Calculated properties

When Ti5Sn3 (P63/mcm) is measured, the volume is 19.13 Å³/atom (diffraction). According to r2SCAN, intermetallic Ti₅Sn₃ (space group P6₃/mcm, No. 193) has a cell volume per atom of 19 Å³ per atom.
According to r2SCAN+rVV10, the mercury cadmium manganese selenide Hg₂₄Cd₇MnSe₃₂ (space group Cm, No. 8) has a cell volume per atom of 29 Å³ per atom.
At the r2SCAN+rVV10 level, the scandium selenide Sc₅Se₂ (space group C2/c, No. 15) shows a cell volume per atom of 22 Å³ per atom.
At the r2SCAN level, intermetallic Dy₂RuCd₂ (space group I4/mmm, No. 139) shows a cell volume per atom of 22 Å³ per atom.
According to HSE06, the barium vanadium oxide BaV₃O₈ (space group P2₁/m, No. 11) has a cell volume per atom of 14 Å³ per atom.
According to HSE06, V₃Si₂O₈ (space group Cmce, No. 64) has a cell volume per atom of 10 Å³ per atom.
At the r2SCAN+rVV10 level, Ge₂SiSe₆ (space group I-42d, No. 122) shows a cell volume per atom of 27 Å³ per atom.
At the r2SCAN level, In3AlN4 (space group Cm) shows a cell volume per atom of 14 Å³ per atom.
According to r2SCAN, V64Al31GeC32 (space group P-6m2) has a cell volume per atom of 12 Å³ per atom.
At the r2SCAN+rVV10 level, intermetallic Sr₂RhZn (space group R3m, No. 160) shows a cell volume per atom of 32 Å³ per atom.
At the r2SCAN level, Mg7Ga (space group Pmmn) shows a cell volume per atom of 21 Å³ per atom.
According to r2SCAN, the vanadium germanide V₅Ge (space group P-3c1, No. 165) has a cell volume per atom of 13 Å³ per atom.
At the r2SCAN level, Ti₅Si₃C (space group P6₃/mcm, No. 193) shows a cell volume per atom of 14 Å³ per atom.
According to r2SCAN, CrSi₂₃O₄₈ (space group P1, No. 1) has a cell volume per atom of 24 Å³ per atom.
According to r2SCAN+rVV10, the yttrium iridium oxide Y₂IrO₆ (space group P2₁/c, No. 14) has a cell volume per atom of 13 Å³ per atom.
When ZrGa3 (I4/mmm) is measured, the volume is 17.21 Å³/atom (diffraction). At the r2SCAN level, ZrGa3 (space group I4/mmm) shows a cell volume per atom of 17 Å³ per atom.
Measurements on V3Ge (Pm-3n) find a volume of 13.65 Å³/atom (diffraction). At the r2SCAN+rVV10 level, Cr3Si-type V₃Ge shows a cell volume per atom of 13 Å³ per atom.
Measurements on SrGeO3 (C2/c) find a volume of 15.91 Å³/atom (293 K, diffraction). According to HSE06, strontium germanate (SrGeO₃) (space group Pm-3m, No. 221) has a cell volume per atom of 11 Å³ per atom.
According to HSE06, MgZnS2 (space group Pna21) has a cell volume per atom of 21 Å³ per atom.
At the r2SCAN level, the copper indium oxide Cu₂InO₄ (space group I4₁/a, No. 88) shows a cell volume per atom of 10 Å³ per atom.
At the r2SCAN+rVV10 level, iridium diphosphide (IrP₂) (space group P2₁/c, No. 14) shows a cell volume per atom of 15 Å³ per atom.
When K2AgP (Cmcm) is measured, the volume is 28.14 Å³/atom (diffraction). According to r2SCAN+rVV10, the potassium silver phosphide K₂AgP (space group Cmcm, No. 63) has a cell volume per atom of 27 Å³ per atom.
At the r2SCAN level, the magnesium titanium nitride MgTiN₂ (space group Cm, No. 8) shows a cell volume per atom of 10 Å³ per atom.
Experimentally, SrMgF4 (P21) has a volume of 13.31 Å³/atom (298 K, diffraction). At the r2SCAN level, SrMgF4 (space group Cmc21) shows a cell volume per atom of 13 Å³ per atom.
At the r2SCAN+rVV10 level, Be₂SnGeP₄ (space group I-4, No. 82) shows a cell volume per atom of 19 Å³ per atom.
At the r2SCAN+rVV10 level, the nickel iridium chloride NiIrCl₆ (space group C2, No. 5) shows a cell volume per atom of 22 Å³ per atom.
At the r2SCAN+rVV10 level, intermetallic YNiGa (space group Pnma, No. 62) shows a cell volume per atom of 18 Å³ per atom.
At the HSE06 level, Ra₃SiO (space group Pnma, No. 62) shows a cell volume per atom of 34 Å³ per atom.
As measured, FeAsO4 (P21/c) has a volume of 12.36 Å³/atom (diffraction). According to r2SCAN+U, ferric arsenate (FeAsO₄) (space group Pnma, No. 62) has a cell volume per atom of 12 Å³ per atom.
At the r2SCAN level, the lead copper titanium oxide Pb₇CuTi₈O₂₄ (space group P4mm, No. 99) shows a cell volume per atom of 13 Å³ per atom.
At the r2SCAN level, Hf₁₈Cu₂₄Si₁₂B (space group Amm2, No. 38) (spin-unpolarized) shows a cell volume per atom of 15 Å³ per atom.
According to r2SCAN, the cadmium beryllium selenide CdBeSe₂ (space group Pna2₁, No. 33) has a cell volume per atom of 22 Å³ per atom.